OFR2 run on Mo2N (I41/amd) finished: net spin moment = 0.00 μ_B/atom
rev-vdW-DF2 run on α-tungsten carbide finished: ΔHf = -0.22 eV atom⁻¹; vs measured: formation enthalpy -38 kJ/mol (298 K)
PBE run on orthorhombic bixbyite manganese(III) oxide finished: mean atomic volume = 10.6 A^3/atom; vs measured: volume 10.43 Å³/atom (diffraction)
revPBE+D3 run on Zn3P2S8 (P-4n2) finished: ΔHf = -0.47 eV atom⁻¹
optB88-vdW run on CaMn2O4 (Pbcm) finished: ΔHf = -2.40 eV atom⁻¹
OFR2, Reuss's bound, as under hydrostatic pressure run on Ca2N (R-3m) finished: incompressibility = 35 GPa; vs measured: bulk modulus 45 GPa (synchrotron powder XRD in a diamond-anvil cell at room temperature)
PBE run on CsCl-type FeTi finished: a = 2.954 Å; vs measured: a = 2.977 Å (CsCl structure, 298 K)
PBE run on potassium tetraborate (P-1) finished: a = 6.560 Å, unit cell dimension b = 9.812 Å, lattice parameter c = 10.537 Å, lattice angle α = 89.19 deg, β = 77.41 deg, interaxial angle gamma = 79.00 deg
r²SCAN run on B2 rhodium aluminide (Pm-3m) finished: ΔHf = -1.17 eV atom⁻¹; vs measured: formation enthalpy -212.7 kJ/mol (powder, direct synthesis calorimetry)
vdW-DF3-opt2 run on CrNaSi₂O₆ (C2/c) finished: elastic tensor component C33 = 275 GPa, elastic tensor component C44 = 66.4 GPa, elastic tensor component C66 = 96.8 GPa
PBE+D3 run on magnesium thiogallate (C2/c) finished: mean atomic volume = 20.6 A^3/atom; vs measured: volume 20.81 Å³/atom (diffraction)
BLYP run on zircon-type holmium phosphate finished: a = 6.996 Å, lattice parameter c = 6.091 Å; vs measured: a = 6.892, c = 6.034 Å (powder X-ray diffraction)
r²SCAN run on manganese bismuth telluride (R-3m) finished: ΔHf = -0.34 eV atom⁻¹
rev-vdW-DF2 run on γ-Ni₃₁Si₁₂ finished: spin moment per Ni atom = 0.00 Bohr magnetons
BLYP run on rhombohedral germanium telluride finished: mean atomic volume = 34.1 A^3/atom; vs measured: GeTe (Fm-3m): volume 27.16 Å³/atom (diffraction)
HSE06+D3 run on Heusler AlZrPd₂ finished: a = 6.319 Å; vs measured: a = 6.394 Å (polycrystal, powder X-ray diffraction)
HSE06+D3 run on MgCu2-type Pt₂Tm finished: mean atomic volume = 17.4 A^3/atom; vs measured: volume 17.97 Å³/atom (diffraction)
B3LYP run on Sn₅Cu₆ (C2/c) finished: mean atomic volume = 19.2 A^3/atom; vs measured: volume 17.78 Å³/atom (diffraction)
HSE06 run on Bi₂Mg₂Ca (P-3m1) finished: a = 4.757 Å, lattice parameter c = 7.694 Å; vs measured: a = 4.73, c = 7.68 Å (diffraction)
BLYP run on beta-potassium borohydride finished: mean atomic volume = 13.1 A^3/atom; vs measured: volume 12.01 Å³/atom (diffraction)
BLYP run on Zn₂EuP₂ (P-3m1) finished: P-wave velocity = 4.42 km/s, transverse sound speed cT = 2.62 km/s, characteristic Debye temperature Θ = 311 K
vdW-DF2 run on strontium hexaboride (Pm-3m) finished: mean atomic volume = 10.7 A^3/atom
vdW-DF3-opt2 run on L21 SnHfRu₂ finished: mean atomic volume = 16.4 A^3/atom
AM05 run on OsCa₃LiO₆ (R-3c) (remark: in its own antiferromagnetic order) finished: net spin moment = 0.00 μ_B/atom